Computed values

| Crystal | Space group | Functional | Calculated VBM–CBM gap [eV] | experiment |
|---|---|---|---|---|
| orthorhombic AlP | #36 | HSE06 | 2.9 | AlP (zincblende, F-43m): band gap 2.45 eV (298 K, indirect) |
| hexagonal AuKTe | #194 | HSE06+D3 | 0.1 | - |
| tetragonal RhMgCaH$_{5}$ | #129 | evGW0 | 1.3 | - |
| monoclinic KLuC$_{2}$O$_{6}$ | #15 | PBE0 | 7.2 | - |
| CsTa(PO4)2 | R-3 | r2SCAN | 4.2 | - |
| ThGeN3 | P21/c | HSE06 | 1.6 | - |
| rhombohedral InKSe$_{2}$ | #166 | HSE06 | 2.0 | InKSe2 (C2/c): optical gap 2.71 eV (at an unstated temperature, from a Tauc plot of absorption, on a film) |
| orthorhombic CdNa$_{2}$Se$_{2}$ | #19 | r2SCAN+rVV10 | 1.8 | - |
| orthorhombic AlLiC | #62 | HSE06 | 1.7 | - |
| orthorhombic HfONH | #62 | HSE06 | 4.3 | - |
| tetragonal BiPbRbF$_{6}$ | #107 | HSEsol | 4.3 | - |
| KVF3 | R-3m | PBE0 | 4.2 | - |
| SnSO4 | P21/m | HSE06 | 5.1 | - |
| monoclinic Mg$_{2}$BaSi$_{2}$O$_{7}$ | #15 | DD-r2SCANH with spin-orbit coupling | 8.5 | - |
| wulfenite (MoPbO$_{4}$) | #88 | r2SCAN | 3.0 | - |
| Ba2SnBr6 | P-3m1 | HSE06 | 2.6 | - |
| trigonal W$_{3}$Hg$_{5}$S$_{6}$ | #157 | r2SCAN+rVV10 | 0.1 | - |
| hexagonal Li$_{2}$Se | #186 | HSE06 | 3.9 | - |
| orthorhombic UMnO$_{4}$ | #74 | HSE06 | 1.4 | - |
| orthorhombic GaTlO$_{2}$ | #19 | DD-r2SCANH with spin-orbit coupling | 4.1 | - |
| tetragonal Mn$_{2}$Rb$_{3}$P$_{2}$F | #139 | r2SCAN | 0.3 | - |
| tetragonal ZrCsF$_{5}$ | #123 | r2SCAN | 6.7 | - |
| orthorhombic PaOF$_{3}$ | #63 | HSE06 | 5.1 | - |
| orthorhombic OsNiU | #74 | r2SCAN | 0.0 | - |